First-principles data

At the rSCAN level, BaYCuTe3 (Cmcm) (remark: doubtful: it includes the strain energy of another functional's geometry) shows a formation energy of -1.46 eV/atom. According to SevenNet-0 (machine-learned potential), Bi2S3 (Pccn) has a volume of 28.5 Å³/atom. As measured, Bi2S3 (Pnma) has a volume of 25.36 Å³/atom (diffraction). At the r²SCAN+D3(BJ) level, hexagonal zinc sulfide (+3.6% shear strain between [1-100] and [11-20]) shows a hole mass (harmonic mean over directions) of 0.508 m_e, an energy relative to the unstrained cell of 2.732 meV/atom and a shear stress of 1.267 GPa. As measured, unstrained ZnS (P63mc) has a hole mass of 1.4 m_e (along c, top). According to r2SCAN, KCaNb<sub>2</sub>O<sub>6</sub> (Cmmm, orthorhombic) (+4.5% shear strain between [010] and [001]) has a mean distance to the nearest neighbour of 2.127 Å, a shortest distance from Ca to its first shell of neighbours of 2.604 Å and a longest distance from Ca to its first shell of neighbours of 3.030 Å. According to optB88-vdW, ordered Mg<sub>0.8</sub>Zn<sub>0.2</sub>S<sub>0.8</sub>Se<sub>0.2</sub> (P1, triclinic) has a calculated smallest direct gap of 3.093 eV. According to PBEsol, LiYPo<sub>2</sub> (R-3m, rhombohedral) has an elastic constant C33 of 50.83 GPa, an elastic constant C44 of 18.52 GPa, a Poisson's ratio (Hill average) of 0.253, a longitudinal speed of sound in a polycrystal of 2.897 km/s, a transverse speed of sound in a polycrystal of 1.665 km/s and an elastic Debye temperature of 178.1 K. At the HSE06 level, MnFeZn<sub>4</sub> (Immm, orthorhombic) (+2.25% shear strain between [100] and [001]) shows a density of states within about 0.2 eV of the Fermi level of 0.224 states/eV per atom, a spin polarisation near the Fermi level of -28.48 % and a largest spin moment on one atom of 4.022 μB. At the r2SCAN level, Pb6SSeTe4 (Cm, monoclinic) (remark: doubtful) shows an electron effective mass of 0.17 m_e. At the PET-OMAD-S (machine-learned potential) level, GaB<sub>5</sub>N<sub>3</sub>Sb<sub>3</sub> (Cm, monoclinic) shows a formation energy of -0.05 eV/atom. At the PBEsol+DMFT level, Ni<sub>2</sub>GeS<sub>4</sub> (Fd-3m, cubic) (-1.5% biaxial strain in the (001) plane) shows a largest lasting moment of a d shell in the paramagnet of 0.532 μB, a largest instantaneous moment of a d shell of 1.170 μB and a mass enhancement of the quasiparticles of 1.983. According to PBEsol, ZrNiCuSi2 (I-4m2) has a bulk modulus of 174 GPa. According to LDA, NbRu<sub>2</sub>Ni<sub>3</sub>Al<sub>4</sub> (P4mm, tetragonal) has a density of states within about 0.2 eV of the Fermi level of 0.572 states/eV per atom. According to HSE06, ordered CaMg<sub>0.5</sub>Hg<sub>0.5</sub>As<sub>2</sub> (I-4m2, tetragonal) (on the lattice of Ba2MgHgAs4) has a density of states within about 0.2 eV of the Fermi level of 0.166 states/eV per atom. At the r2SCAN level, Y6NiGe2 (P-62m) (-2% biaxial strain in the (10-10) plane) shows a volume of 24.7 Å³/atom. According to LDA, TiNbMoCo (Imm2, orthorhombic) has a calculated band gap of 0.00 eV. According to r2SCAN, NbMoSi (Pnma, orthorhombic) (at 15 GPa) has a longest distance from Mo to its first shell of neighbours of 2.965 Å and a change in volume of -5.727 %. According to r2SCAN, CsIrF<sub>6</sub> (R-3m, rhombohedral) has an onset of strong absorption (10 per μm) of 3.409 eV, a reflectance at 589 nm of 8.045 %, a refractive index at 589 nm of 1.792, an extinction coefficient at 589 nm of 0.000, a refractive index at 193 nm of 2.027 and an extinction coefficient at 193 nm of 0.042. According to r²SCAN+D3(BJ), C8H6N2O2Te4 (P-1) (at 8 GPa) has a calculated band gap of 0.00 eV. According to HSE12, Na4ZnBi2 (R-3m) has a calculated smallest direct gap of 0.978 eV. At the r2SCAN level, La2NiCu (Amm2) (+2.25% shear strain between [100] and [001]) shows a density of states within about 0.2 eV of the Fermi level of 0.924 states/eV per atom, a mean Fermi velocity of 3.297 10⁵ m/s, an energy relative to the unstrained cell of 0.476 meV/atom and a shear stress of 0.294 GPa. At the rev-vdW-DF2 level, SnZnSSe (P3m1, trigonal) (+2% biaxial strain in the (0001) plane) shows a hole mass (harmonic mean over directions) of 0.360 m_e, an energy relative to the unstrained cell of 5.935 meV/atom and a mean in-plane stress, positive in tension of 1.838 GPa. According to TPSS, Pb2RuTaO6 (P4/mmm) (at 15 GPa) has a density of states within about 0.2 eV of the Fermi level of 0.250 states/eV per atom, a spin polarisation near the Fermi level of -56.61 % and a largest spin moment on one atom of 0.741 μB. According to PBEsol, Ag<sub>2</sub>Cu<sub>3</sub>In<sub>5</sub> (P3m1, trigonal) has a volume of 19.1 Å³/atom. According to optB86b-vdW, manganese(II) bromide (C2/m, monoclinic) has a magnetic moment of 0.00 μB/atom. At the PBEsol level, Cs<sub>2</sub>CuIrCl<sub>6</sub> (Fm-3m, cubic) (remark: doubtful: the gap is so narrow that the bands may be inverted) shows a hole mass (harmonic mean over directions) of 2.094 m_e. At the r2SCAN level, calcium orthovanadate (C2/m, monoclinic) (-2.25% uniaxial strain along [010]) shows an electron effective mass of 2.07 m_e. At the HSE06 level, TaSn<sub>2</sub>S<sub>6</sub> (R-3, rhombohedral) shows a density of states within about 0.2 eV of the Fermi level of 0.190 states/eV per atom. At the r²SCAN+D3(BJ) level, C<sub>12</sub>H<sub>6</sub>N<sub>2</sub>O<sub>2</sub>S<sub>2</sub> (P2<sub>1</sub>/c, monoclinic) (at 2 GPa) shows a lattice constant a of 7.822 Å, a lattice constant b of 4.533 Å, a lattice constant c of 15.29 Å, a density of 1.862 g/cm³, a mean distance to the nearest neighbour of 1.224 Å and a shortest distance from H to its first shell of neighbours of 1.029 Å. As measured, C12H6N2O2S2 (P21/c) has a = 8.236 Å (single crystal, 171 K, single-crystal X-ray diffraction, on the paper's own axes). According to r²SCAN+rVV10, diiron boride (I4/mcm, tetragonal) (-2.4% biaxial strain in the (001) plane) (remark: doubtful) has an energy relative to the unstrained cell of 15.51 meV/atom and a mean in-plane stress, positive in tension of -12.21 GPa. At the PBEsol level, Mg<sub>2</sub>Pb<sub>3</sub>GeSn<sub>2</sub>Se<sub>8</sub> (C2/m, monoclinic) shows a calculated band gap of 0.00 eV. According to PBEsol+DMFT, MnInAl<sub>2</sub> (I4/mmm, tetragonal) has a largest lasting moment of a d shell in the paramagnet of 2.140 μB and a largest instantaneous moment of a d shell of 2.695 μB. At the PBEsol level, Y2SiCrO8 (I-4) (at 4 GPa) shows a median energy of the optical transitions of 4.917 eV.